Computed values

crystal  symmetry  case  method  remark  result  experiment
Rh1 Zr1  Cmcm  (021) facet, Rh1 Zr1 termination above Zr  DFT (r2SCAN)  -  isotropic surface stress f (tensile positive) 1.0 N/m  -
Au2 F8 Zn1  P21/c  (010) facet, F termination above AuF2 (out of AuF3), F (out of AuF3) and Zn  DFT (r2SCAN)  -  surface energy per unit area 0.25 J/m^2  -
Ca2 O6 Pt1 Rh1  C2/m  (101) facet, 2 O termination above O, from the bulk band edges  DFT (r2SCAN)  -  CBM depth below vacuum 5.37 eV  -
double perovskite Ba2MnReO6  -  -  r2SCAN+U  -  net magnetization 0.40 Bohr magnetons per atom  saturation moment per atom 0.391 μB
B6 Ba7 O18 Sn1  R-3  (10-11) facet, BO termination above BaO2, from the bulk band edges  DFT (r2SCAN)  -  CBM depth below vacuum 1.46 eV  -
3C-carborundum  -  diffusion of interstitial Ge, q = +4  hybrid DFT (HSE06)  this method missed its lab check  activation energy for 3D migration 4.10 eV  -
MnP-type molybdenum monoarsenide  -  (100) facet, As termination above Mo  DFT (r2SCAN)  -  workfunction 5.20 eV  -
Ir1 O6 Pt1 Sr2  C2/m  (110) facet, half a plane of Pt termination above O, from the bulk band edges  hybrid DFT (HSE06)  -  VBM depth below vacuum 4.41 eV  -